Computed values

Compound, Symmetry, System, Theory, Remark, Result, observed
Y3ZrAs4, Cmmm, -, DFT-PBEsol, -, density of states within about 0.2 eV of the Fermi level 0.245 states/eV per atom; shear modulus (Hill average) 61.00 GPa; Young's modulus (Hill average) 150.4 GPa; Poisson's ratio (Hill average) 0.233; longitudinal speed of sound in a polycrystal 5.376 km/s; transverse speed of sound in a polycrystal 3.172 km/s, -
ordered MgS0.5Se0.5, "P4/mmm, tetragonal", -, DFT-r2SCAN, -, volume 19.0 Å³/atom, -
ZrSeTe, "P2/m, monoclinic", -, rev-vdW-DF2, doubtful: it relaxed to a cell whose proportions differ from the given one's by over 8%, density of states within about 0.4 eV of the Fermi level 0.256 states/eV per atom; energy relative to the C2/m order 6.698 meV/atom, -
antifluorite dimagnesium germanide, "Fm-3m, cubic", on the lattice of Mg2Si, DFT-PBEsol, doubtful: the gap is so narrow that the bands may be crossed or inverted, calculated smallest direct gap 1.145 eV, "unstrained Mg2Ge (antifluorite, Fm-3m): smallest direct gap 1.64 eV (E0 transition at k = 0, tentative assignment, electroreflectance)"
Co2BiAsS2, "P2_1, monoclinic", -, TASK, -, hole mass (harmonic mean over directions) 0.531 m_e, -
NbAu4, "I4/m, tetragonal", -, RPA@r²SCAN, -, formation energy -0.02 eV/atom, -
Ta2CrRu, Fm-3m, -, WC, doubtful: it includes the strain energy of another functional's geometry, formation energy -0.26 eV/atom, -
ilmenite-type MnGeO3, R-3, -, DFT-r2SCAN, -, calculated smallest direct gap 2.098 eV, -
UFe4C4, "I4/m, tetragonal", -, DFT-PBEsol, doubtful, net magnetic moment 0.40 μB/atom, -
CdSe, P42/mnm, +1.5% biaxial strain in the (100) plane, DFT-PBEsol, -, volume 28.8 Å³/atom, unstrained CdSe (P63mc): volume 28.05 Å³/atom (diffraction)
PbHg4S5, "P3m1, trigonal", -, PET-OMAD-S (machine-learned potential), -, formation energy -0.21 eV/atom, -
Co3CuAl4, "P4/mmm, tetragonal", +2.4% uniaxial strain along [100], DFT-r2SCAN, -, "density of states within about 0.2 eV of the Fermi level 0.409 states/eV per atom; energy relative to the unstrained cell 4.557 meV/atom; uniaxial stress, positive in tension 4.901 GPa", -
Cu3AsS4, "Pmc2_1, orthorhombic", -, PBEsol+DMFT, -, largest lasting moment of a d shell in the paramagnet 0.031 μB; largest instantaneous moment of a d shell 0.443 μB; mass enhancement of the quasiparticles 1.016, -
A15 V3Sn, -, -1.5% biaxial strain in the (111) plane, r²SCAN-L, "doubtful: the average over energy may be far from the value at the Fermi level itself, and can even change the other way", density of states within about 0.2 eV of the Fermi level 1.439 states/eV per atom, -
ZrGeO4 (zirconium orthogermanate), "P4/nbm, tetragonal", -, GW (G0W0 from r²SCAN), -, calculated band gap 5.49 eV, -
Ge6Si5C3, "Cm, monoclinic", +2% uniaxial strain along [001], AM05, -, density of states within about 0.4 eV of the Fermi level 0.085 states/eV per atom, -
SiPd2, "I4/mmm, tetragonal", -, DFT-HSE06, -, calculated band gap 0.00 eV, "SiPd2 (P-62m): band gap 0 eV (a metal, no gap)"
Mg4Zn3O7, "R3m, rhombohedral", -, DFT-r2SCAN, -, volume 9.5 Å³/atom, -
ordered In0.75Al0.25As0.5Sb0.5, "P-4m2, tetragonal", -, B3PW91, -, calculated band gap 0.78 eV, -
RaSr2Hg6As6, "P-31m, trigonal", -, DFT-r2SCAN, -, density 8.287 g/cm³; mean distance to the nearest neighbour 2.806 Å; lattice constant a 7.896 Å; lattice constant c 7.624 Å; mean distance from the Hg site to its 4 nearest neighbours 2.787 Å, -
Hf4CrC2N3, I4mm, -, DFT-r2SCAN, not the ground state, density of states within about 0.2 eV of the Fermi level 0.227 states/eV per atom; spin polarisation near the Fermi level 7.48 %; largest spin moment on one atom 2.645 μB, -
ScPt2Cd, "P4/mmm, tetragonal", -, DFT (LDA), -, formation energy -0.89 eV/atom, -
Ba3ZnP2O, P4/mmm, -, SevenNet-l3i5 (machine-learned potential), -, lowest optical phonon at the zone centre (negative if imaginary) -117.9 cm⁻¹, -
AlNbO4 (aluminum orthoniobate), "P2_12_12, orthorhombic", -, DFT-HSE06, -, calculated smallest direct gap 4.106 eV, -
α-perfluoromethane, "C2/c, monoclinic", +0.5% biaxial strain in the (001) plane, r²SCAN+D3(BJ), -, "energy relative to the unstrained cell 0.025 meV/atom; mean in-plane stress, positive in tension 0.079 GPa", -
Zr4ZnCd, P4/nmm, -, DFT-r2SCAN, -, calculated band gap 0.00 eV, -
theta-Al2Cu, "I4/mcm, tetragonal", +1.2% biaxial strain in the (100) plane, EAM (force field), -, "energy relative to the unstrained cell 2.921 meV/atom; mean in-plane stress, positive in tension 2.571 GPa", -
Cs2InF5, "P4/mmm, tetragonal", -, DFT-PBEsol, doubtful, hole mass (harmonic mean over directions) 5.226 m_e, -
CrAu2, I4/mmm, -1.2% uniaxial strain along [001], DFT (LDA), -, "uniaxial stress, positive in tension -2.181 GPa", -
Nb4AlC2, "R-3m, rhombohedral", -, DFT-PBEsol, -, density of states within about 0.2 eV of the Fermi level 0.489 states/eV per atom; shear modulus (Hill average) 94.60 GPa; Young's modulus (Hill average) 244.8 GPa; elastic constant C11 365.4 GPa; elastic constant C12 119.2 GPa; elastic constant C13 121.7 GPa, -
TaVGe, I4/mmm, -, DFT-r2SCAN, -, density 11.07 g/cm³; mean distance to the nearest neighbour 2.589 Å; lattice constant a 3.612 Å; lattice constant c 14.00 Å; mean distance from the Ta site to its 5 nearest neighbours 2.647 Å, -
SnGe2SSe5, "Cm, monoclinic", -, HSE06+D3, -, lattice constant a 6.294 Å; lattice constant b 10.87 Å; lattice constant c 6.293 Å; density 5.329 g/cm³; mean distance to the nearest neighbour 2.505 Å; β of the conventional cell 90.67 °, -